First-principles data

Q: What does PBE+D3(BJ) give for TiSn2S2Se4 (P3m1) (uniaxially strained by +1% along [11-20])?
A: The average volume per atom is 23.1 Å3/atom.

Q: What does PET-OMAD-S (machine-learned potential) give for CuAu-ordered Ga2PAs (P-4m2)?
A: The average volume per atom is 21.4 Å3/atom.

When RuAl (Pm-3m) is measured, the volume is 13.39 Å³/atom (diffraction).
Q: What does PET-MAD-S 1.6 (machine-learned potential) give for CsCl-type RuAl?
A: The average volume per atom is 13.2 Å3/atom.

Q: What does DFT (LDA) give for In6P5As (P-4m2)?
A: The average volume per atom is 25.2 Å3/atom.

Q: What does DFT-PBE give for Sc4Ir2InAl (Pmmm)?
A: The average volume per atom is 19.2 Å3/atom.

Task: estimate the PET-MAD-S 1.6 (machine-learned potential) result for LaAl6 (Pm-3m).
Answer: average volume per atom 31.6 Å3/atom

Q: What does PET-OMat-S (machine-learned potential) give for ordered In0.5Al0.5P (P-4m2)?
A: The average volume per atom is 23.4 Å3/atom.

Experiment gives InS (Pnnm) a volume of 23.29 Å³/atom (diffraction).
Task: estimate the PBE+D3(BJ) result for InS (P63/mmc) (initial structure: NiAs type).
Answer: average volume per atom 22.2 Å3/atom

As measured, ZnS (10-layer polytype, P63mc) at ambient pressure has a volume of 19.76 Å³/atom (diffraction).
Q: What does DFT-PBE give for 10H-ZnS (external pressure of 3 GPa)?
A: The average volume per atom is 19.4 Å3/atom.

Q: What does DFT-r2SCAN give for AuCuSbBi (P3m1)?
A: The average volume per atom is 22.4 Å3/atom.

Task: estimate the PET-OMAD-S (machine-learned potential) result for NaCu3O2 (R-3m) (external pressure of 2.5 GPa).
Answer: average volume per atom 13.9 Å3/atom

In the lab, GaAs (F-43m) shows a volume of 22.59 Å³/atom (diffraction).
Q: What does DFT-PBEsol give for GaAs?
A: The average volume per atom is 22.7 Å3/atom.

Experimentally, Pt2Si (I4/mmm) at ambient pressure has a volume of 15.49 Å³/atom (diffraction).
Q: What does MACE-MPA-0 (machine-learned potential) give for Pt2Si (P63/mmc) (at 3 GPa)?
A: The average volume per atom is 14.7 Å3/atom.

Measurements on ZnO (P63mc) find a volume of 11.90 Å³/atom (293 K, diffraction).
Q: What does PBE+U give for ZnO (F-43m)?
A: The average volume per atom is 12.3 Å3/atom.

Q: What does PBE+U give for EuMnSi (Pnma)?
A: The average volume per atom is 22.9 Å3/atom.

Experiment gives AuSe (C2/m) a volume of 23.11 Å³/atom (diffraction).
Task: estimate the PBE+D3(BJ) result for AuSe (P63mc).
Answer: average volume per atom 25.1 Å3/atom

Q: What does DFT-PBEsol give for TaSiCSn (Pmn21)?
A: The average volume per atom is 15.3 Å3/atom.

Q: What does DFT-PBEsol give for AuAlTe2 (P3m1)?
A: The average volume per atom is 30.2 Å3/atom.

Task: estimate the DFT-PBE result for TiGe (F-43m).
Answer: average volume per atom 24.9 Å3/atom

Q: What does DFT-PBE give for Ca2PbTiO6 (I4/m)?
A: The average volume per atom is 13.1 Å3/atom.

Task: estimate the DFT (LDA) result for Cu2NBr (C2).
Answer: average volume per atom 15.2 Å3/atom

Task: estimate the DFT-PBEsol result for Fe3CoNi8 (Pmmm) (biaxial ε_∥ = -3.6%, (001) plane).
Answer: average volume per atom 10.2 Å3/atom

Task: estimate the DFT (LDA) result for Al4PAsSb2 (Ama2).
Answer: average volume per atom 24.8 Å3/atom

Task: estimate the DFT-PBEsol result for RuIr (P-6m2) (-3.6% biaxial strain in the (0001) plane).
Answer: average volume per atom 13.0 Å3/atom

When Co3O4 (Fd-3m) at ambient pressure is measured, the volume is 9.43 Å³/atom (296 K, diffraction).
Task: estimate the PET-OMat-S+D3(BJ) (machine-learned potential) result for Co3O4 (Fd-3m) (at 4.5 GPa).
Answer: average volume per atom 9.2 Å3/atom

Task: estimate the PET-OMAD-S (machine-learned potential) result for GaAlSb2 (P-4m2) (at 1 GPa).
Answer: average volume per atom 28.3 Å3/atom

Q: What does MACE-MPA-0 (machine-learned potential) give for NbTiN2 (P4/mmm) (biaxial ε_∥ = +2%, (100) plane)?
A: The average volume per atom is 10.5 Å3/atom.

In experiments on unstrained BiFeO3 (R3c), the volume is 12.48 Å³/atom (diffraction).
Task: estimate the PET-OMat-S (machine-learned potential) result for rhombohedral BiFeO3 (R3c) (biaxial ε_∥ = -3%, (10-10) plane) (remark: not the ground state).
Answer: average volume per atom 12.5 Å3/atom

In experiments on In (I4/mmm), the volume is 25.49 Å³/atom (diffraction).
Q: What does DFT-PBE give for In (Pm-3m)?
A: The average volume per atom is 28.9 Å3/atom.

Q: What does DFT-r2SCAN give for HfAgGa2 (P4/mmm) (biaxial ε_∥ = +3%, (001) plane)?
A: The average volume per atom is 17.6 Å3/atom.

Q: What does PET-MAD-S 1.6 (machine-learned potential) give for WV3P4 (P-3m1)?
A: The average volume per atom is 13.5 Å3/atom.

Task: estimate the DFT-PBE result for TiSiO4 (I41md) (external pressure of 1.5 GPa).
Answer: average volume per atom 9.3 Å3/atom